First-principles data

Q: What does r2SCAN give for the (100) surface of Ag$_{3}$In$_{8}$Ga [Pm$\bar{3}$m]?
A: The surface formation energy is 0.62 J m-2.

Task: estimate the r2SCAN result for Zn$_{2}$GeSe$_{4}$ [I$\bar{4}$2m].
Answer: net magnetization 0.00 μ_B/atom

Q: What does r2SCAN give for Zn$_{2}$GeP$_{2}$Se [I$\bar{4}$m2]?
A: The volume is 20.8 Å^3/atom.

Q: What does Boltzmann equation in r2SCAN+U give for SrCu2O4 [Ibam] (temperature: 300)?
A: The κ$_{l}$,avg (300 K, phonon BTE, r2SCAN+U) is 10.53 W/m·K, the r2SCAN+U BTE phonon thermal conductivity κ$_{ph}$ in the direction of poorest heat conduction at 300 K is 4.28 W/m·K, the lattice thermal conductivity anisotropy κ$_{max}$/κ$_{min}$ at 300 K (r2SCAN+U, BTE) is 5.21, the r2SCAN+U average phonon linewidth-to-frequency ratio at 300 K is 1.5 % and the fraction of the lattice thermal conductivity from wave-like tunneling at 300 K in r2SCAN with a Hubbard U correction is 4 %.

Task: estimate the r2SCAN+rVV10 result for the (112) surface of In$_{2}$SbAs [P$\bar{4}$m2].
Answer: surface formation energy 0.58 J m-2

Task: estimate the Boltzmann equation in r2SCAN result for Co$_{3}$AlO$_{6}$ [R3] (temperature: 300, grain: 20).
Answer: r2SCAN BTE lattice thermal conductivity at 300 K, averaged over x, y and z 61.92 W/m·K, lowest directional κ$_{L}$ at 300 K (r2SCAN, phonon BTE) 59.45 W/m·K, κ$_{L}$ anisotropy (max/min) at 300 K from the r²SCAN phonon BTE 1.12, average phonon linewidth-to-frequency ratio at 300 K from the Boltzmann transport equation with r2SCAN 0.34 %, r2SCAN BTE coherent share of κ$_{lat}$ at 300 K 0.21 % and r2SCAN orientationally averaged lattice thermal conductivity κ$_{lat}$ for 20 nm grains at 300 K 12.1 W/m·K

Task: estimate the the Boltzmann equation for a metal (on r2SCAN's electron-phonon coupling, with PBEsol's spin-orbit correction) result for La$_{2}$SbTe [R$\bar{3}$m] (spin-orbit: if heavy).
Answer: phonon-limited electrical resistivity at 300 K 22.23 μΩ·cm, ρ$_{ph}$(300 K) along the best-conducting direction (r2SCAN, SOC-corrected where applicable) 22.19 μΩ·cm, resistivity anisotropy ρ$_{max}$/ρ$_{min}$ (r2SCAN, with any spin-orbit correction) 1.00, electron MFP at 300 K (r²SCAN, incl. SOC correction if any) 9.8 nm, τ$_{Drude}$ (300 K, r2SCAN, SOC-corrected where applicable) 14.3 fs and 300 K resistivity of 8-nm-wide square nanowires from r2SCAN, corrected for spin-orbit interaction where applicable 50.0 μΩ·cm

Q: What does r2SCAN+rVV10 give for CuCdSnGeSiAs5 [P1]?
A: The E$_{form}$ is -0.10 eV per atom.

Task: estimate the r2SCAN result for the (101) surface of Na$_{4}$Ag$_{2}$O [P4/nmm].
Answer: surface formation energy 0.31 J m-2

Task: estimate the r2SCAN result for Ac$_{4}$Si$_{3}$ [I$\bar{4}$3d].
Answer: mass per unit volume 7.11 g/cm3, cohesive energy 4.67 eV per atom and density of states at the Fermi energy 0.014 per eV per atom

Q: What does PBEsol give for MgCo$_{6}$Ge$_{2}$Si$_{4}$ [P6/mmm]?
A: The modulus of elasticity in shear is 119 GPa and the elastic modulus (E) is 297 GPa.

Q: What does r2SCAN+rVV10 give for alpha-vanadium pentoxide?
A: The volume is 12.3 Å^3/atom.
In experiments on it, the volume is 12.65 Å³/atom (diffraction).

Q: What does linear response in r2SCAN give for Ba$_{2}$Pt$_{2}$Au [Immm]?
A: The electron-phonon coupling constant λ (r2SCAN) is 0.38.

Q: What does r2SCAN+U give for chromium niobate [P2/c]?
A: The E$_{form}$ is -2.76 eV per atom.

Q: What does r2SCAN+rVV10 give for CsKSn$_{2}$S$_{3}$ [R32]?
A: The E$_{form}$ is -0.87 eV per atom.

Q: What does linear response in PBEsol give for Tc$_{9}$Ni [P2$_{1}$/m]?
A: The dimensionless e-ph coupling constant is 0.65.

Task: estimate the Boltzmann equation in r2SCAN+rVV10 result for MgZnAsBr [P$\bar{3}$m1] (temperature: 300).
Answer: r2SCAN BTE lattice thermal conductivity at 300 K, averaged over x, y and z 2.02 W/m·K, average phonon linewidth-to-frequency ratio at 300 K from the Boltzmann transport equation with r2SCAN 5.24 % and r2SCAN BTE coherent share of κ$_{lat}$ at 300 K 11.37 %

Q: What does r2SCAN give for Sn$_{4}$O$_{7}$F [Imm2]?
A: The volume is 12.8 Å^3/atom.

Q: What does r2SCAN+rVV10 give for NdTh [R-3m]?
A: The mass per unit volume is 9.42 g/cm3, the decomposition energy (negative if stable) is 22 meV/atom and the density of states at the Fermi energy is 1.28 per eV per atom.

Q: What does r2SCANh give for Na$_{2}$LiSrCa$_{2}$Mg$_{3}$Sb$_{2}$PTe$_{3}$ [Cm]?
A: The net magnetization is 0.00 μ_B/atom.

Q: What does r2SCAN give for KNiF$_{5}$ [P2$_{1}$]?
A: The maximum directional lattice thermal conductivity at 300 K from the Boltzmann transport equation with r2SCAN is 1.39 W/m·K.

Task: estimate the Boltzmann equation in PET-OMat, on a structure that the potential relaxed and DFT didn't result for lithium iron(III) oxide [R$\bar{3}$m] (temperature: 300, grain: 20).
Answer: mean LTC in 20 nm grains at 300 K from Boltzmann transport calculations using a machine-learned force field 4.11 W/m·K

Task: estimate the r2SCAN result for TlGaO$_{3}$ [P6$_{3}$/mmc].
Answer: total (electronic + ionic) dielectric constant 13.7

Q: What does r2SCAN give for BaSrCu$_{2}$As$_{2}$ [P$\bar{3}$m1]?
A: The mass per unit volume is 5.87 g/cm3, the decomposition energy (negative if stable) is 1 meV/atom, the cohesive energy is 3.82 eV per atom and the density of states at the Fermi energy is 0.06 per eV per atom.

Task: estimate the HSE06+D3 result for NaLaSn$_{3}$Te$_{5}$ [R3m].
Answer: net magnetization 0.00 μ_B/atom

Task: estimate the r2SCAN, harmonic result for NiHf$_{6}$N$_{4}$ [Cmcm].
Answer: upper limit of the r2SCAN phonon spectrum 528 cm-1, lowest phonon frequency at cell-doubling wave vectors from r2SCAN (negative values denote imaginary modes) 30 cm-1, upper bound over lower bound of the lowest forbidden phonon frequency range (DFT-r2SCAN, 1 if there is none) 2.01 and r2SCAN harmonic volumetric specific heat at 298 K 2.61 MJ/(m³·K)

Q: What does r2SCAN give for ZnBe$_{4}$Se$_{5}$ [I$\bar{4}$m2]?
A: The modulus of elasticity in shear is 49 GPa and the elastic modulus (E) is 122 GPa.

Task: estimate the G0W0@r2SCAN, with spin-orbit coupling where it matters, at 300 K result for Na$_{4}$CdP$_{2}$ [P2$_{1}$/m].
Answer: G0W0 electron density-of-states effective mass 0.15 m0

Task: estimate the r2SCAN with the coupling to phonons result for Hf$_{3}$Be$_{4}$C$_{5}$ [R$\bar{3}$m].
Answer: electronic specific heat coefficient γ calculated with r2SCAN 2.71 mJ/(mol K²)

Task: estimate the r2SCAN result for the (100) surface of Pd$_{4}$BH$_{3}$ [Pbam].
Answer: surface formation energy 0.83 J m-2

Task: estimate the r2SCAN result for Tc$_{2}$Os$_{3}$C [P$\bar{6}$m2].
Answer: modulus of elasticity in shear 250 GPa and elastic modulus (E) 621 GPa

Task: estimate the r2SCAN result for Th$_{2}$CdP$_{2}$O$_{2}$ [P$\bar{4}$m2] (temperature: 300).
Answer: κ$_{L}$ along c at 300 K (r2SCAN-BTE) 4.12 W/m·K